scheelite ZrGeO4 was studied in LDA, where its calculated minimum vertical gap between the valence and conduction bands equals 4.12 eV.
B4C [Cm, #8] (single point on the r2SCAN geometry) was studied in G0W0 from r²SCAN, where its calculated minimum vertical gap between the valence and conduction bands equals 4.41 eV. In experiments on B4C (icosahedral, R-3m), the band gap is 2.0 eV.
Within TASK, Tl2Hg3Se4 [C2/c, #15] (geometry from r2SCAN plus rVV10 nonlocal correlation) is found to have a calculated minimum vertical gap between the valence and conduction bands of 1.91 eV. Experiment gives it an optical gap of 1.57 eV (at an unstated temperature).
paraelectric SbSI (geometry from r2SCAN plus rVV10 nonlocal correlation) was studied in DD-r²SCANH with spin-orbit coupling, where its calculated minimum vertical gap between the valence and conduction bands equals 2.30 eV. In the lab, it shows a smallest direct gap of 1.88 eV (paraelectric, along c, 298 K, E parallel to c, absorption edge).
CdMoTeO6 [P-421m, #113] was studied in HSE06, where its calculated minimum vertical gap between the valence and conduction bands equals 4.66 eV. In experiments on it, the band gap is 3.59 eV (tetragonal).
Within PBE0, NaV2O4 [C2/c, #15] is found to have a calculated minimum vertical gap between the valence and conduction bands of 2.18 eV.
Within QSGW, chalcopyrite CdGeP2 [I-42d, #122] (single point on the r2SCAN geometry) is found to have a calculated minimum vertical gap between the valence and conduction bands of 1.83 eV. Experimentally, it has a band gap of 1.8 eV.
cubic SnTe (geometry from r2SCAN plus rVV10 nonlocal correlation) was studied in HISS, where its calculated minimum vertical gap between the valence and conduction bands equals 0.26 eV. When it is measured, the band gap is 0.18 eV (rock salt).